Task: estimate the HSE06 hybrid DFT result for HgCuAgGeS4 in I-4, #82 (-3% [100] uniaxial strain, lateral dimensions fixed).
Answer: mean NN distance 2.309 angstrom, distance from sulfur to the closest atom in its first coordination shell 2.221 angstrom and maximum first-shell S–neighbour separation r_max 2.556 angstrom

Q: What does HSE06 hybrid DFT give for Ti2Sb2TeSe in Imm2, #44?
A: The computed band gap E_g is 0.00 eV.

Task: estimate the MS0 result for Ag3PO4 in P-43m, #215.
Answer: V/N 14.5 A^3/atom
In experiments on Ag3PO4 (P-43n), the volume is 13.68 Å³/atom (diffraction).

Q: What does DFT-LDA give for PdCo in R-3m, #166 (at 12 GPa)?
A: The net magnetic moment μ is 1.05 Bohr magnetons per atom.
In experiments on PdCo (phase not stated) at ambient pressure, the saturation moment per atom is 1.16 μB.

Task: estimate the r2SCAN meta-GGA result for BaSrCa4P2Bi2 in I4mm.
Answer: computed band gap E_g 1.57 eV

Task: estimate the GGA-PBEsol result for CrMoSb4 in Cm, #8 (biaxially strained by +1.2% in the (001) plane).
Answer: electronic density of states near the Fermi level (within about 0.4 eV) 0.541 states/eV per atom, maximum atom-resolved spin moment 1.985 μ_B, strain energy E_s 3.139 meV atom⁻¹ and average of the two in-plane principal stresses (tension taken as positive) 1.964 GPa

Q: What does GGA-PBEsol give for Ni2Pd3Co4 in C2/m, #12?
A: The lowest ω_opt(Γ) (< 0 if imaginary) is 136.0 1/cm.

Task: estimate the rev-vdW-DF2 result for CTe2 in Pbcn, #60.
Answer: average electron effective mass 0.58 m0

Q: What does revTPSS give for MgSc2Fe in P4/mmm (+1% biaxial strain in the (001) plane) (remark: doubtful)?
A: The Fermi velocity averaged over the Fermi surface is 3.260 10⁵ m/s.

Q: What does DFT-LDA give for NiZrGeAs in P4/nmm?
A: The net magnetic moment μ is 0.00 Bohr magnetons per atom.

Q: What does r2SCAN+rVV10 give for CrMgRbCsH6 in P3m1, #156 (without spin polarization)?
A: The V/N is 16.4 A^3/atom.

Task: estimate the DFT-LDA result for SrCdSCl2 in P2/m.
Answer: computed E_g (direct) 1.617 eV